{"compound": "trigonal PdTe2 (palladium ditelluride)", "space_group": "P-3m1, #164", "method": "rev-vdW-DF2", "volume [Å³ per atom]": 24.7, "experiment": "volume = 23.90 Å³/atom (113 K, diffraction)"}
{"compound": "In2Ga2P3As", "space_group": "Cmm2", "method": "mBEEF", "volume [Å³ per atom]": 23.8}
{"compound": "tetragonal GeMn2Pt", "space_group": "P4/mmm, #123", "system": "-3.6% [100] uniaxial strain", "method": "DFT-PBEsol", "volume [Å³ per atom]": 13.0}
{"compound": "tetragonal Ag2Rh", "space_group": "I4/mmm, #139", "method": "DFT-PBEsol", "volume [Å³ per atom]": 15.5}
{"compound": "trigonal BrI2Rb3", "space_group": "P-3m1, #164", "method": "BLYP", "volume [Å³ per atom]": 51.6}
{"compound": "monoclinic ordered Hf0.75Zr0.25B", "space_group": "Cm, #8", "method": "DFT-r2SCAN", "volume [Å³ per atom]": 13.1}
{"compound": "CaMg2S3", "space_group": "C2/m", "method": "GAM", "volume [Å³ per atom]": 19.7}
{"compound": "cubic LiRuZn2", "space_group": "Fm-3m, #225", "method": "DFT-PBEsol", "volume [Å³ per atom]": 13.0}